Simulation summary

Formula  Space group  System  Functional  Remark  Result  measured
YLaAgCu  F-43m  -  WC  -  calculated band gap 0.00 eV  -
VRhZn  P4/nmm  -  DFT-r2SCAN  -  lattice parameter along the a axis 2.973 angstrom; c lattice constant 9.086 angstrom; mass density 9.064 g cm⁻³; nearest-neighbor distance averaged over all atoms 2.563 angstrom; shortest center-to-vertex distance in the Zn coordination polyhedron 2.595 angstrom; first-shell Zn bond distance (max.) 3.104 angstrom  -
Ta3Au2  I4/mmm  -  optB86b-vdW  -  formation enthalpy -0.16 eV atom⁻¹  -
TeSe2  C2/m  -  optB88-vdW  -  softest optical mode frequency at q = 0 (negative if unstable) -69.65 1/cm  -
In7P2As2Sb3  R3m  -2.4% uniaxial strain along [0001]  DFT-HSE06  -  E_strain 5.227 meV atom⁻¹; uniaxial stress σ (positive in tension) -2.270 GPa  -
Mg3AlB8  P6/mmm  -  DFT-HSE06  -  volume per atom 9.2 Å3/atom  -
lead monotelluride (PbTe)  P2_1/m  at 1.5 GPa  DFT-r2SCAN  -  volume per atom 33.7 Å3/atom  PbTe (Fm-3m) at ambient pressure: volume 33.36 Å³/atom (120 K, diffraction)
Ga3B2P5  R3m  -  DFT-PBEsol  doubtful  mean high-frequency relative permittivity 10.62; directionally averaged lattice thermal conductivity κ_L at room temperature 31.58 W/m·K; κ_lat ⊥ c at room temperature 35.63 W/m·K; c-axis component of the lattice thermal conductivity tensor at room temperature 23.50 W/m·K; isotopically pure lattice thermal conductivity κ_pure at room temperature, averaged over x, y and z 33.30 W/m·K; mean long-wavelength refractive index 3.258  -
Bi2As2STe5  R3m  -  DFT-r2SCAN  -  calculated E_g^dir 0.569 eV  -
Ti2NiAl8  P4/mmm  on the lattice of Zr2NiAl8  r2SCAN+SOC  -  DOS within ~0.4 eV of E_F 0.476 states/eV per atom  -
Ge2NiF6  P-3  -  r2SCAN+rVV10  -  volume per atom 13.5 Å3/atom  -
LiZn2AlO4  I-42m  -  MACE-MPA-0 (machine-learned potential)  -  volume per atom 11.5 Å3/atom  -